* CsO9Si3V in P-6c2: PBE+U formation energy -2.90 eV/atom
* Mg6S4SeTe in P3m1: PBEsol formation energy -1.26 eV/atom
* Nb2O10SbTa in P4mm: PBEsol formation energy -2.28 eV/atom
* CoFe2Pt in Pmm2: r2SCAN (remark: doubtful: it includes the strain energy of another functional's geometry) formation energy -0.16 eV/atom
* Bi2Br2MnV in Pm: revPBE (remark: not the ground state; doubtful: it includes the strain energy of another functional's geometry) formation energy -0.09 eV/atom
* Ag3Cu3Sn2 in R3m: r2SCAN (remark: doubtful: it includes the strain energy of another functional's geometry) formation energy 0.15 eV/atom
* MgRu2 in Fd-3m: SevenNet-0 (machine-learned potential) formation energy 0.03 eV/atom
* Ge2SiTa in P3m1: PBEsol formation energy 0.63 eV/atom
* PS3Ti, two-dimensional crystal: PBEsol formation energy -0.77 eV/atom
* FeNS2Sr in P4/mmm: PBE formation energy -0.51 eV/atom
* EuGeNi in P21/c: PBE+U formation energy -0.55 eV/atom
* NbS4Se4W3 in P3m1: r2SCAN (remark: doubtful: it includes the strain energy of another functional's geometry) formation energy -0.81 eV/atom
* cubic perovskite cesium tin fluoride: PBE formation energy -2.44 eV/atom
* InGaAlSb3 in P1, P1 order with 62% unlike pairs: r2SCAN (remark: doubtful: it includes the strain energy of another functional's geometry) formation energy -0.23 eV/atom
* MgZnGa4O8 in F-43m: PBE formation energy -1.95 eV/atom
* CuZr2 in I4/mcm: PBEsol formation energy -0.14 eV/atom; vs lab value: CuZr2 (I4/mmm): formation enthalpy = -33 kJ/mol (by calorimetry)
* AsCe2O2 in I4/mmm: PBEsol formation energy -2.73 eV/atom
* Ge2Si2W3Zr in Pmm2: optB88-vdW (remark: doubtful: it includes the strain energy of another functional's geometry) formation energy 0.09 eV/atom
* ordered Cs0.5Rb0.5Br in P-3m1: PBEsol formation energy -1.85 eV/atom
* Ba2O6PbTi in Fm-3m: PBE formation energy -2.37 eV/atom
* Cd5Cu5Sr2 in P-6m2: SevenNet-l3i5 (machine-learned potential) formation energy -0.10 eV/atom
* N6TiW5 in P-31m: PET-OMat-S (machine-learned potential) formation energy -0.51 eV/atom
* Ag2AsSbSr2 in P-6m2: PBE formation energy -0.76 eV/atom
* BiSbSe2I2 in P21/m: MACE-MPA-0 (machine-learned potential) (remark: doubtful: it includes the strain energy of another functional's geometry) formation energy -0.43 eV/atom